DFT results

r2SCAN+D3(BJ) predicts that Pt3TeSe5 in P3m1 (+1.6% biaxial strain in the (0001) plane) (remark: doubtful) has a near-Fermi-level density of states (DOS, window half-width ≈ 0.2 eV) of 0.320 states/eV per atom.
PBE gives LiTe$_{2}$O$_{6}$ in Fd$\bar{3}$m, No. 227 a min. optical phonon freq. at Γ (imag. as negative) of -180.3 cm⁻¹.
PET-OMAD-S (machine-learned potential) gives an isolated sheet of TaWS$_{3}$Se (uniaxial strain of -2% in the sheet plane, transverse to the shortest primitive vector) a strain energy of 3.784 meV per atom and a 2D uniaxial stress σ (positive in tension) of -2.023 N/m.
GLLB-SC predicts that Li2TaNbO6 in R3 has a calculated band gap of 6.76 eV.
PBEsol predicts that SrTaNO$_{2}$ in Pmm2, No. 25 has a heat of formation of -2.44 eV/atom.
PBEsol predicts that Cd$_{6}$SeTe$_{5}$ in Cmmm, No. 65 has an atomic volume of 26.3 Å³ per atom.
LDA gives zinc-blende BP in F-43m (remark: without LO-TO splitting) a highest optical phonon frequency at Γ of 820 cm⁻¹. When it is measured, the highest zone-centre phonon is 794 cm⁻¹ (zinc blende, 300 K, Raman scattering).
BLYP gives HfTiO$_{4}$ in P$\bar{4}$m2, No. 115 an atomic volume of 11.2 Å³ per atom.